1. ZrCl, sheet, -0.8% biaxial strain in its plane: r2SCAN meta-GGA density of states within about 0.2 eV of the Fermi energy 0.210 states/eV per atom, energy relative to the unstrained structure 1.881 meV atom⁻¹, average in-plane stress (tensile positive) -1.123 N/m
2. RuCo3Si8 in Cmmm, orthorhombic: PBE+rVV10L density of states within about 0.4 eV of the Fermi energy 0.402 states/eV per atom
3. In5P3Bi2 in I-4m2, tetragonal: SevenNet-0 (machine-learned potential) (remark: doubtful: it relaxed to a cell whose proportions differ from the given one's by over 8%; without LO-TO splitting) highest Γ-point phonon frequency 287 cm-1
4. MoWS4 in P-6m2, hexagonal, +1% biaxial (0001) strain at constant perpendicular cell length: PBE+D3(BJ) (remark: without LO-TO splitting) highest Γ-point phonon frequency 462 cm-1
5. SrCaZr2O6 in I-42m: rigid-ion Morse (force field) minimum optical phonon frequency ω_min at the Γ point (imaginary modes negative) -119.9 cm-1
6. InGaSb2 in Pmc2_1, orthorhombic: PET-OMat-S+D3(BJ) (machine-learned potential) compression modulus 44 GPa
7. rock-salt SnTe in Fm-3m, -2% biaxial strain in the (110) plane: PET-MAD-S 1.6 (machine-learned potential) energy relative to the unstrained structure 5.805 meV atom⁻¹, half-trace of the in-plane stress tensor (compression negative) -1.476 GPa
8. Y2ScInN4 in R-3m, rhombohedral, +1% equibiaxial strain in (10-10): DFT (PBE) V/N 13.7 Å3/atom
9. PdRu3SiGe3 in Pm: SevenNet-0 (machine-learned potential) (remark: without LO-TO splitting) highest Γ-point phonon frequency 301 cm-1
10. Pb2TiSnO6 in P4mm, tetragonal: r2SCAN meta-GGA E_form -2.08 eV/atom
11. CaCr2O4 in Imma, orthorhombic: DFT (PBEsol) compression modulus 122 GPa; vs observed: CaCr2O4 (Pnma): bulk modulus = 183 GPa (295 K, synchrotron X-ray diffraction to 16.2 GPa)
12. clinoenstatite (MgSiO3) in P21/c, +1.12% shear strain between [010] and [001]: DFT (PBE) average electron effective mass 0.42 m0
13. yavapaiite-type BaGeP2O8, -1% axial strain in the [100] direction: DFT (PBEsol) (remark: doubtful) hole conductivity effective mass (directional harmonic mean) 2.117 m0
14. WMo3SSe7, freestanding sheet: GFN1-xTB (tight binding) average electron effective mass 0.60 m0
15. WPtGe in P-62m, hexagonal: DFT-LDA density of states within about 0.2 eV of the Fermi energy 0.698 states/eV per atom
16. Sr3Co3Cu5Cd4 in P63mc: DFT (PBE) lattice parameter along the a axis 9.344 Å, lattice parameter c 7.845 Å
17. Sr2RuFeO6 in P4/mmm, tetragonal, +1.5% axial strain in the [110] direction: DFT (PBEsol) strain averaged over the two transverse directions -0.409 %
18. stishovite (SiO2) in P4_2/mnm, tetragonal, under an applied pressure of 2.5 GPa: rVV10 V/N 8.1 Å3/atom; vs observed: SiO2 (P42/mnm) at ambient pressure: volume = 7.75 Å³/atom (diffraction)
19. PtCuAl4 in P4/mmm, tetragonal: DFT (PBEsol) V/N 16.7 Å3/atom
20. CsKBrI in P4mm, tetragonal, +1% equibiaxial strain in (100): PET-OMAD-S (machine-learned potential) energy relative to the unstrained structure 0.300 meV atom⁻¹, half-trace of the in-plane stress tensor (compression negative) 0.107 GPa
21. ScGaAlN3 in I4mm, tetragonal, -1% equibiaxial strain in (001): MS2 (remark: doubtful) average electron effective mass 0.30 m0
22. Pt2NiAg2Cu7 in Pmmm, orthorhombic: r2SCAN meta-GGA (remark: doubtful: the average over energy may be far from the value at the Fermi level itself, and can even change the other way) density of states within about 0.4 eV of the Fermi energy 0.431 states/eV per atom
23. BiPSeTe2 in R3m, rhombohedral: PBE+D3(BJ) Hill shear modulus 28.79 GPa, Hill-averaged Young's modulus 70.55 GPa, stiffness matrix element C11 96.50 GPa, stiffness matrix element C12 19.88 GPa, stiffness matrix element C13 28.55 GPa, stiffness matrix element C33 51.05 GPa
24. FePtNi2 in P-3m1, trigonal: DFT (PBE) density of states within about 0.2 eV of the Fermi energy 1.174 states/eV per atom, mean Fermi velocity ⟨v_F⟩ 2.873 10⁵ m/s, spin polarisation of the electronic states near the Fermi level -66.52 %, largest single-site spin moment (m_max) 2.756 Bohr magnetons, directionally averaged bare plasma frequency 6.046 eV, basal-plane Drude plasma energy ħω_p 6.672 eV
25. Au6GaAlF12 in R-3m, rhombohedral, under an applied pressure of 20 GPa: DFT (PBEsol) relative change in volume ΔV/V_0 -14.72 %
26. Ge2Si3 in Imm2, orthorhombic, -0.5% axial strain in the [001] direction: r2SCAN meta-GGA V/N 21.0 Å3/atom
27. Ge3Si5 in Cm, monoclinic: DFT-LDA (remark: doubtful: the gap is so narrow that the bands may be inverted) hole conductivity effective mass (directional harmonic mean) 0.176 m0
28. Bi2OSeCl2 in P-4m2: SevenNet-l3i5 (machine-learned potential) E_form -0.60 eV/atom
29. MoAl2 in I4_1/amd, tetragonal: DFT (PBE) lattice parameter along the a axis 3.899 Å, lattice parameter c 24.04 Å, D_calc 5.449 g/cc, avg. NN distance r_NN 2.641 Å, shortest Al–neighbor distance in the first coordination shell 2.637 Å, first-shell Al bond distance (max.) 2.888 Å
30. MnGeO3 in R-3, rhombohedral, at the lattice parameters of MnSnO3: AM05 hole conductivity effective mass (directional harmonic mean) 1.911 m0, largest single-site spin moment (m_max) 4.513 Bohr magnetons; vs observed: MnGeO3 (R-3): ordered moment = 4.6 μB (for Mn, at 4.2 K, by neutron diffraction, on a powder)
31. Hf2ZrSiO8 in C222, orthorhombic: HSE03 calculated minimum direct band gap 5.320 eV
32. ReO3-type WO3, -0.75% equibiaxial strain in (001): HSE06@PBE calculated minimum direct band gap 3.244 eV; vs observed: unstrained WO3 (P21/c): smallest direct gap = 3.5 eV (direct optical gap, photoelectrochemical)